Simulation summary

Q: What does PBEsol give for AgCu₂Ti (space group P4mm) (remark: without LO-TO splitting)?
A: The ω_max(Γ) is 251 1/cm.

Task: estimate the PBEsol result for CdMg₂N₂ (space group I4/mmm) (lattice parameters set to Mg₂ZnN₂ values).
Answer: calculated E_g 0.00 eV

Q: What does r2SCAN give for AgAuCaGe₂ (space group I-4m2)?
A: The density of states N(E) averaged over approximately E_F ± 0.2 eV is 0.277 states/eV per atom.

Task: estimate the PET-OMat-S (machine-learned potential) result for HfNbAg (space group P4/nmm).
Answer: ΔE_f -0.09 eV per atom

Q: What does r²SCAN+D3(BJ) give for AuPt₆Sb (space group Fm-3m)?
A: The ΔE_f is -0.10 eV per atom.

Q: What does PET-OMAD-S (machine-learned potential) give for TlRu₂Sc₃ (space group P4/mmm)?
A: The incompressibility is 103 GPa.

Task: estimate the PBEsol result for AlRh₂Mo (space group P4/mmm).
Answer: min. optical phonon freq. at Γ (imag. as negative) 144.4 1/cm

Q: What does RPA@r²SCAN give for Pd₃Zr (space group Pm-3m)?
A: The ΔE_f is -0.84 eV per atom.
Experimentally, Pd3Zr (P63/mmc) has a formation enthalpy of -338 kJ/mol.

Task: estimate the r2SCAN result for GaAuSe₂ (space group P4₂/m) ((110) biaxial strain, ε = +1%).
Answer: cell volume per atom 31.1 Å³/atom

Task: estimate the MACE-MPA-0 (machine-learned potential) result for YLa₃O₆ (space group P3m1).
Answer: min. optical phonon freq. at Γ (imag. as negative) 59.54 1/cm

Q: What does r2SCAN give for PdPt₄La (space group P-6m2)?
A: The a is 5.397 Å, the length of lattice vector c is 4.419 Å, the ρ_calc is 15.28 g/cm³ and the ⟨d_NN⟩ is 2.767 Å.

Task: estimate the LDA result for delafossite CuYO₂ (space group R-3m) (+1% [11-20] uniaxial strain).
Answer: cell volume per atom 14.8 Å³/atom

Task: estimate the PET-MAD-S 1.6 (machine-learned potential) result for SnGe₉Si₂ (space group P3m1).
Answer: incompressibility 63 GPa

Task: estimate the PBEsol result for K2BiF6 (space group P-3m1).
Answer: calculated E_g 0.00 eV

Task: estimate the r2SCAN result for Bi₂Ni (space group C2/m).
Answer: shortest Bi–X distance (X in the first shell) 2.717 Å and longest Bi–neighbour distance in the first coordination sphere 2.929 Å

Q: What does PET-MAD-S 1.6 (machine-learned potential) give for Cd3HgS4 (space group P-43m)?
A: The min. optical phonon freq. at Γ (imag. as negative) is 29.27 1/cm, the average lattice thermal conductivity at 300 K is 1.951 W/m·K and the orientation-averaged phonon thermal conductivity at 300 K for isotopically pure material is 1.984 W/m·K.

Task: estimate the r2SCAN result for Cs2PbClI5 (space group I4mm).
Answer: cell volume per atom 45.2 Å³/atom

Task: estimate the HSE06 result for Ag₂MgSiS₄ (space group P-42m).
Answer: calculated direct gap E_g,dir 2.746 eV

Task: estimate the r2SCAN result for IrPdAl4 (space group C2/m).
Answer: ρ_calc 7.828 g/cm³, ⟨d_NN⟩ 2.629 Å, a 8.587 Å, cell parameter along the b axis 3.581 Å, length of lattice vector c 5.983 Å and interaxial angle β in the conventional cell 110.3 deg

Q: What does vdW-DF2 give for GaMg₃O (space group Pm-3m)?
A: The density of states N(E) averaged over approximately E_F ± 0.2 eV is 0.287 states/eV per atom.

Q: What does LDA give for ZrZnIn₂N₄ (space group Pm)?
A: The calculated E_g is 0.80 eV.

Task: estimate the r2SCAN result for GaRu₂Sc (space group Fm-3m) (lattice parameters set to ScCu₂Ga values).
Answer: λ_e-ph 0.813 and electron mean free path at 300 K 2.506 nm

Q: What does DD-r²SCANH give for tetragonal potassium azide (space group I4/mcm) (-3% strain along the [100] axis, no transverse cell relaxation)?
A: The calculated direct gap E_g,dir is 7.656 eV.

Q: What does r²SCAN-L give for GaAlAs2 (space group P21/m)?
A: The calculated direct gap E_g,dir is 0.563 eV.